First-principles data

formula, space group, system, theory, remark, result, measured
Ti4GaSi, I422, -, r2SCAN meta-GGA, -, "density of electronic states g(E) within roughly 0.2 eV on either side of the Fermi level 0.796 states/eV per atom; orientationally averaged unscreened plasma frequency 3.566 eV; intraband plasma frequency ωp (E ∥ ab) 2.800 eV; bare c-axis plasma frequency ωp,c 4.740 eV; direction-averaged ρλ 13.33 10⁻¹⁶ Ω m²; product of resistivity and electron mean free path in the ab plane 19.94 10⁻¹⁶ Ω m²", -
Ca2SeH2, P-3m1, -, PBEsol on HSE06 bands + SOC, -, "orientation-averaged electron mobility at 300 K 63.67 cm²/(V s); ab-plane electron mobility μe at T = 300 K 58.13 cm²/(V s); electron mobility (∥ c, 300 K) 74.76 cm²/(V s); p-type carrier mobility at 300 K (orientational average) 99.53 cm²/(V s); μh in the basal plane at 300 K 96.91 cm²/(V s); mobility of holes in the c direction at 300 K 104.8 cm²/(V s)", -
CsSbBr6, R-3, -, r2SCAN meta-GGA, -, E_f -1.06 eV/atom, -
Sr2CaB2O6, C2/m, -, DFT (PBEsol), -, average volume per atom 12.3 Å3/atom, -
BaPdSb, P-6m2, -, DFT (PBEsol), -, "elastic modulus C13 33.81 GPa; elastic modulus C33 65.90 GPa; elastic modulus C44 22.37 GPa; orientationally averaged unscreened plasma frequency 4.126 eV; intraband plasma frequency ωp (E ∥ ab) 4.916 eV; bare c-axis plasma frequency ωp,c 1.653 eV", -
CsCuSe, Cmcm, uniaxial strain ∥ [100]: -2.4%, r2SCAN meta-GGA, -, d_max from Se to its first coordination shell 2.268 Å; average Poisson strain 0.631 %, -
HfCo₃, Pm-3m, -, PET-OMat-S (machine-learned potential), -, longitudinal wave velocity of the polycrystalline aggregate 4.570 km/s; shear sound speed (polycrystalline) 2.228 km/s; Debye characteristic temperature from elastic data 319.4 K, -
Ti2N, P63/mmc, -, DFT (PBEsol), -, average volume per atom 12.2 Å3/atom, Ti2N (I41/amd): volume 12.58 Å³/atom (diffraction)
Pd5In, R32, -, r2SCAN meta-GGA, -, phonon contribution to the basal-plane electrical resistivity at 300 K 6.798 μΩ cm; phonon-limited resistivity along the c axis at 300 K 12.47 μΩ cm; electron-phonon coupling constant λ 0.152; electronic mean free path at T = 300 K 16.12 nm, -
NaAlHfPbO6, R3, -, G0W0+BSE, -, EB of the lowest-lying direct exciton 0.568 eV; E_opt (first bright exciton) 3.551 eV; refractive index at 589 nm including excitonic effects 2.145, -
yttrium(III) bromide (YBr₃), C2/m, -, r²SCAN+rVV10, -, E_f -2.37 eV/atom, "YBr3 (R-3): formation enthalpy -845.6 kJ/mol (298 K, solution calorimetry in 4 N HX)"
Sn2Si3C4Ge, R3m, -, optB88-vdW, -, average volume per atom 14.9 Å3/atom, -
Ag₄Pt₂GaSi, P-6m2, -, DFT (PBEsol), -, frequency of the lowest Γ-point optical mode (negative values denote imaginary frequencies) 42.88 cm-1, -
InSbTeSSe, Pm, -, rVV10, -, computed Eg 0.39 eV, -
CoNiB, Fmmm, -, PBEsol+DMFT, -, largest local d moment surviving at long times in the paramagnet 0.353 μB; maximum instantaneous local moment of a d shell 1.483 μB; quasiparticle mass renormalisation 1.610, -
C15 TiCo2, Fd-3m, +1% biaxial strain in the (110) plane, HSE06 hybrid DFT, -, computed Eg 0.00 eV, -
Ca₂Mg₂AsSe₂Cl, Imm2, -, HSE06 hybrid DFT, -, "maximum zone-centre phonon frequency ω_max of the modelled cell 287.8 cm-1; energy of mixing ΔE_mix (reference states: Ca₄AsSe₂Cl and Mg₄AsSe₂Cl, both in space group I4/mmm) 35.09 meV atom⁻¹", -
Cu₂SnSTeSe, P2₁, -, DFT (PBEsol), -, E_f -0.21 eV/atom, -
InGa4AsSb4, R3m, -, DFT (PBEsol), -, Debye characteristic temperature from elastic data 244.0 K, -
ordered Mg₀.₂Cd₀.₈S₀.₂Se₀.₈, Imm2, -, r2SCAN meta-GGA, -, E_f -0.92 eV/atom, -
CaGa₃Al₄, P4/mmm, -, DFT (PBEsol), -, E_f -0.17 eV/atom, -
VZrPtS₆, P3m1, -, rVV10, -, total magnetic moment per atom 0.12 μ_B/atom, -
CaRhP, P-6m2, -, WC, -, average volume per atom 19.1 Å3/atom, -
TiRhAg₂, I4/mmm, -, MACE-MPA-0 (machine-learned potential), without LO-TO splitting, ω_max(Γ) 213 cm-1, -